Computed values

* Al2PSb in R3m, No. 160, at 4 GPa: hybrid DFT (HSE06) calculated smallest valence-to-conduction band gap at the same k-point 1.199 eV
* Ag2HgI4 in I-4, +2.4% biaxial strain in the (001) plane, other dimensions held: DFT-PBE calculated smallest valence-to-conduction band gap at the same k-point 1.178 eV [experiment: Ag2HgI4 (I-4): band gap 2.45 eV (nanostructure, diffuse reflectance)]
* Sc2InN3 in I4/mmm, No. 139, -1.5% biaxial strain in the (001) plane: WC calculated smallest valence-to-conduction band gap at the same k-point 0.443 eV
* InScZnO4 in R3m, No. 160, on the lattice of InGaZnO4: HSEsol calculated smallest valence-to-conduction band gap at the same k-point 3.773 eV
* InBP2 in P-4m2, No. 115: PBE+D4 (remark: doubtful: the gap is so narrow that the bands may be crossed or inverted) calculated smallest valence-to-conduction band gap at the same k-point 0.417 eV
* W2MoO9 in Cmmm, No. 65, +2.4% biaxial strain in the (001) plane: HSE06@PBE calculated smallest valence-to-conduction band gap at the same k-point 2.359 eV
* Cd3HgTe4 in P3m1: HSE06@PBE calculated smallest valence-to-conduction band gap at the same k-point 0.861 eV [experiment: Cd0.75Hg0.25Te (alloy, F-43m): optical gap 1.03 eV (film, electrodeposited, annealed at 300 C, optical absorption)]
* Ba3Ti2SnO9 in Cm, No. 8: HSEsol calculated smallest valence-to-conduction band gap at the same k-point 4.096 eV
* MgSc2O4 in I4/mmm, No. 139: DFT-PBE calculated smallest valence-to-conduction band gap at the same k-point 3.057 eV
* Sc2Ge2Te5 in P-3m1, No. 164: GW (G0W0@PBE) calculated smallest valence-to-conduction band gap at the same k-point 1.130 eV
* PtZrTiS6, freestanding sheet: WC calculated smallest valence-to-conduction band gap at the same k-point 1.213 eV
* RbKPb2I6 in P4/mmm, No. 123: hybrid DFT (HSE06) calculated smallest valence-to-conduction band gap at the same k-point 1.849 eV